With r²SCAN, we obtain for TaTiCo [Ima2] a near-Fermi-level density of states (DOS, window half-width ≈ 0.4 eV) of 1.123 states/eV per atom, a largest normal-mode wavenumber at the simulation cell's Brillouin-zone center of 300.6 1/cm and a mixing energy relative to Ta2Co and Ti2Co in the I4/mcm structure of 23.26 meV/atom.
With PBEsol, we obtain for trigonal SrSnTeO6 [P312] a bulk elastic modulus of 95 GPa.
With PET-OMat-S (machine-learned potential), we obtain for MgAgAsO4 [Cmcm] a bulk elastic modulus of 94 GPa.
With PBEsol, we obtain for hexagonal Ti6PtAs2 [P-62m] a lowest ω_opt(Γ) (< 0 if imaginary) of 111.9 1/cm, a phonon contribution to the basal-plane electrical resistivity at 300 K of 97.83 μΩ-cm, a phonon-limited resistivity along the c axis at 300 K of 25.57 μΩ-cm, an electron-phonon coupling parameter of 0.434 and an average distance an electron travels between collisions at 300 K of 3.110 nm.
Calculations on tetragonal CdCoS2 [P-4m2] with LDA (remark: not the ground state; doubtful: it relaxed to a cell whose proportions differ from the given one's by over 8%) yield a lowest ω_opt(Γ) (< 0 if imaginary) of 65.44 1/cm.
With MACE-MPA-0 (machine-learned potential), we obtain for HfIn6 [Fm-3m] a bulk elastic modulus of 58 GPa.
Calculations on tetragonal Ag2TeI4 [I4/m] with r²SCAN yield a volume of 37.3 Å^3/atom.
With HSE06, we obtain for monoclinic Ba2Cu2STeSe [Cm] ((001)-plane biaxial strain: +2%, cell clamped out of plane) a calculated Eg of 1.85 eV.
With MACE-MPA-0 (machine-learned potential), we obtain for monoclinic TaIr5 [C2/m] an arithmetic mean of the Voigt and Reuss shear moduli of 196.0 GPa, a Young's modulus (Voigt–Reuss–Hill average) of 500.1 GPa, a Poisson's ratio (Hill) of 0.276, an isotropic aggregate VP of 5.472 km s⁻¹, a transverse wave speed cT in a polycrystalline solid of 3.044 km s⁻¹ and a Debye temperature from elastic wave velocities of 409.7 K.
With LDA, we obtain for MgCdGe2Bi2As2 [C2] a calculated Eg of 0.00 eV.
Calculations on tetragonal NaAg4Br5 [I4/mmm] (+1.6% (001) biaxial strain) with vdW-DF-C09 yield a volume of 23.7 Å^3/atom.
With PET-MAD-S 1.6 (machine-learned potential), we obtain for monoclinic CsLiAgCl2I [P21] an E_form of -1.53 eV/atom.
With PBEsol, we obtain for Ag2ZnTiS2Te2 [Fmm2] a volume of 24.8 Å^3/atom.
With LDA, we obtain for cuprite copper(I) oxide (at a pressure of 2 GPa) a volume of 11.9 Å^3/atom. As measured, Cu2O (Pn-3m) at ambient pressure has a volume of 12.97 Å³/atom (diffraction).
With r²SCAN, we obtain for rhombohedral ordered Ba0.25Ca0.75Si2 [R32] (remark: without LO-TO splitting) a highest optical phonon frequency at Γ of 439 1/cm.
With OFR2, we obtain for inverse perovskite Sc3InN a near-Fermi-level density of states (DOS, window half-width ≈ 0.2 eV) of 0.476 states/eV per atom.
Calculations on orthorhombic Mn3HgS3Te [Pmm2] with SevenNet-0 (machine-learned potential) (remark: not the ground state) yield a lowest ω_opt(Γ) (< 0 if imaginary) of 27.65 1/cm.
Calculations on W2MoAl [Ama2] with r²SCAN yield a calculated Eg of 0.00 eV.
Calculations on cubic dimagnesium carbide (Mg2C) [Fm-3m] with revM06 yield a calculated Eg of 2.86 eV.
With r2SCAN+D4, we obtain for tetragonal Cs4KCuO2Se [P4/mmm] (remark: doubtful) a harmonic mean of the directional hole effective masses of 2.259 m₀.
Calculations on tetragonal BaSrGa2Si2 [P4mm] with PBEsol yield a lowest ω_opt(Γ) (< 0 if imaginary) of 52.93 1/cm, a phonon contribution to the basal-plane electrical resistivity at 300 K of 30.86 μΩ-cm, a phonon-limited resistivity along the c axis at 300 K of 274.6 μΩ-cm, an electron-phonon coupling parameter of 0.783 and an average distance an electron travels between collisions at 300 K of 3.980 nm.
Calculations on rhombohedral In2BiSe [R-3m] with PET-MAD-S 1.6 (machine-learned potential) (remark: without LO-TO splitting) yield a highest optical phonon frequency at Γ of 118 1/cm.
Calculations on tetragonal NbZrAg [I4mm] with r2SCAN+SOC yield a near-Fermi-level density of states (DOS, window half-width ≈ 0.2 eV) of 0.779 states/eV per atom and an average Fermi velocity of 3.678 10⁵ m/s.
Calculations on monoclinic PbSi4O9 [C2] with r²SCAN yield a lowest ω_opt(Γ) (< 0 if imaginary) of 56.51 1/cm.
With DD-r2SCANH, we obtain for monoclinic CaNbSbO6 [Cm] a calculated lowest direct band-gap energy E_dir of 5.848 eV.
Calculations on tetragonal CaSn2S3 [I4/mmm] with PBEsol yield an elastic constant C44 of 18.58 GPa, a Poisson's ratio (Hill) of 0.268, an isotropic aggregate VP of 4.867 km s⁻¹, a transverse wave speed cT in a polycrystalline solid of 2.741 km s⁻¹ and a Debye temperature from elastic wave velocities of 317.4 K.
With PET-OMat-S (machine-learned potential), we obtain for hexagonal Sc2Ni2Te [P-6m2] a lowest ω_opt(Γ) (< 0 if imaginary) of 90.15 1/cm.
Calculations on cubic MgZrCu4 [F-43m] with EAM (force field) yield a lowest ω_opt(Γ) (< 0 if imaginary) of 84.20 1/cm.
Calculations on rhombohedral Mg2RuIn3 [R-3m] with PBEsol yield a near-Fermi-level density of states (DOS, window half-width ≈ 0.4 eV) of 0.422 states/eV per atom, an arithmetic mean of the Voigt and Reuss shear moduli of 36.87 GPa, a Young's modulus (Voigt–Reuss–Hill average) of 95.85 GPa, an elastic constant C11 of 108.1 GPa, an elastic constant C12 of 53.63 GPa and an elastic constant C13 of 59.81 GPa.
Calculations on orthorhombic ZnGa2SnN4 [Pmm2] with optPBE-vdW yield a calculated Eg of 0.00 eV.
With r2SCAN+D3(BJ), we obtain for In4Se3S [R3m] (+2% biaxial strain in the (0001) plane, other dimensions held) (remark: without LO-TO splitting) a highest optical phonon frequency at Γ of 253 1/cm.
With r2SCAN+rVV10, we obtain for rhombohedral TaTe2H [R3m] a volume of 20.8 Å^3/atom.